DFT results

| Crystal | Symmetry | System | observed | Functional | Result |
|---|---|---|---|---|---|
| SnSi3CGe3 | Pm, #6 | - | - | GFN1-xTB (tight binding) | D(E) averaged from about 0.2 eV below to about 0.2 eV above EF 0.263 states/eV per atom |
| WP2 | C2/m, #12 | +1.5% uniaxial strain along [010] | - | GGA-PBEsol | D(E) averaged from about 0.2 eV below to about 0.2 eV above EF 0.289 states/eV per atom; E_strain 2.868 meV per atom; σ_uniaxial (tensile > 0) 4.202 GPa |
| ZrTaSi2 | P21/m, #11 | -0.8% uniaxial strain along [001] | - | GGA-PBEsol | D(E) averaged from about 0.2 eV below to about 0.2 eV above EF 0.457 states/eV per atom; E_strain 0.620 meV per atom; σ_uniaxial (tensile > 0) -1.567 GPa |
| RuMoN2 | R-3m, #166 | - | - | GGA-PBE | D(E) averaged from about 0.2 eV below to about 0.2 eV above EF 0.727 states/eV per atom; mean carrier speed at the Fermi energy 4.518 10⁵ m/s |
| AgLiO | P4/mmm, #123 | at 2.5 GPa | - | revPBE+D3(BJ) | D(E) averaged from about 0.2 eV below to about 0.2 eV above EF 0.114 states/eV per atom |
| Ru2PAs | Pmc21, #26 | +2.25% shear strain between [010] and [001] | - | GGA-PBE | D(E) averaged from about 0.2 eV below to about 0.2 eV above EF 0.545 states/eV per atom; E_strain 1.502 meV per atom; shear stress τ 1.438 GPa |
| AuSn2 | Fm-3m, #225 | on the lattice of AuIn2 | - | DFT-LDA | D(E) averaged from about 0.2 eV below to about 0.2 eV above EF 0.498 states/eV per atom; mean carrier speed at the Fermi energy 9.901 10⁵ m/s |
| BaAl4 | I4/mmm, #139 | - | - | PBE+D3(BJ) | D(E) averaged from about 0.2 eV below to about 0.2 eV above EF 0.265 states/eV per atom |
| Zr6Al2CO | C2/m, #12 | - | - | WC | D(E) averaged from about 0.2 eV below to about 0.2 eV above EF 0.637 states/eV per atom |
| hcp Co | P63/mmc | - | ordered moment 1.71 μB (powder, for Co) | r2SCAN meta-GGA | D(E) averaged from about 0.2 eV below to about 0.2 eV above EF 0.727 states/eV per atom; spin polarisation near the Fermi level -68.58 %; largest on-site spin moment 1.896 Bohr magnetons |
| Zr3Cu | Pm-3m, #221 | -1% uniaxial strain along [111] | - | GGA-PBE | D(E) averaged from about 0.2 eV below to about 0.2 eV above EF 1.258 states/eV per atom; mean carrier speed at the Fermi energy 2.851 10⁵ m/s |
| TiNbN2 | P4/mmm, #123 | +1% uniaxial strain along [110], other dimensions held | - | GGA-PBEsol | D(E) averaged from about 0.2 eV below to about 0.2 eV above EF 0.455 states/eV per atom; mean carrier speed at the Fermi energy 8.046 10⁵ m/s |
| Ge2InSbTe5 | P3m1, #156 | +0.5% uniaxial strain along [11-20] | - | DFT-LDA | D(E) averaged from about 0.2 eV below to about 0.2 eV above EF 0.322 states/eV per atom |
| CrTi2HfN4 | Pmmm, #47 | -2% biaxial strain in the (001) plane | - | GGA-PBE | D(E) averaged from about 0.2 eV below to about 0.2 eV above EF 0.374 states/eV per atom; spin polarisation near the Fermi level -4.56 %; largest on-site spin moment 1.878 Bohr magnetons |
| PbCdSeTe | R3m, #160 | on the lattice of HgCdSeTe | - | DFT-LDA | D(E) averaged from about 0.2 eV below to about 0.2 eV above EF 0.103 states/eV per atom |
| Au3Ag2Cu2Al2 | P3m1, #156 | on the lattice of Au3Ag2Cu2In2 | - | GGA-PBEsol | D(E) averaged from about 0.2 eV below to about 0.2 eV above EF 0.291 states/eV per atom |